Calculated properties

orthorhombic Sr₂Ta₂O₇ in Cmcm by r2SCAN meta-GGA → volume 14.1 Å³/atom; vs experiment: Sr2Ta2O7 (Cmc21): volume 13.84 Å³/atom (diffraction)
trigonal W₃Se₂Te₄ in P3m1 by r²SCAN+rVV10 → volume 24.8 Å³/atom
stibnite-type Bi₂S₃, +1.5% biaxial strain parallel to (100) by rev-vdW-DF2 → volume 25.4 Å³/atom; vs experiment: unstrained Bi2S3 (Pnma): volume 25.11 Å³/atom (diffraction)
trigonal ordered NbPtSe₂.₅Te₁.₅ in P3m1 by rVV10 → volume 24.7 Å³/atom